Computed values

PET-OMAD-S (machine-learned potential) run on 2H-SiC [P6₃mc], (101̄0) in-plane biaxial strain of -0.8% finished: atomic volume = 10.2 Å3/atom; vs experiment: unstrained SiC (P63mc): volume 10.34 Å³/atom (diffraction)
PET-OMat-S (machine-learned potential) run on HfIr₂ [Fd3̄m] finished: atomic volume = 16.9 Å3/atom
SevenNet-l3i5 (machine-learned potential) run on Fe₂CoNi₃B₆ [Amm2], (010) in-plane biaxial strain of -2.25% finished: atomic volume = 8.0 Å3/atom
r2SCAN run on Y₂InGaO₆ [R3], at p = 16 GPa finished: atomic volume = 11.8 Å3/atom
revPBE run on Cu [Fm-3m] finished: atomic volume = 12.2 Å3/atom; vs experiment: volume 11.81 Å³/atom (diffraction)
GFN1-xTB (tight binding) run on In₇P₂As₅ [R3m] finished: atomic volume = 27.6 Å3/atom
PET-MAD-S 1.6 (machine-learned potential) run on LiTl [Fd3̄m] finished: atomic volume = 21.9 Å3/atom; vs experiment: LiTl (Pm-3m): volume 20.27 Å³/atom (diffraction)
PBE run on LaGa3Te4 [I422] finished: atomic volume = 28.3 Å3/atom
PBEsol run on HfFeB [P6̄2m] finished: atomic volume = 11.5 Å3/atom
PET-OMAD-S (machine-learned potential) run on ordered Si₀.₂₅Ge₁.₇₅Mo [Pm], (001) in-plane biaxial strain of +1.5% finished: atomic volume = 15.6 Å3/atom
PBE run on L12 Ag₃In finished: atomic volume = 19.0 Å3/atom; vs experiment: volume 17.79 Å³/atom (diffraction)
GFN1-xTB (tight binding) run on CaF2-type CoSi₂ finished: atomic volume = 13.7 Å3/atom; vs experiment: volume 12.87 Å³/atom (diffraction)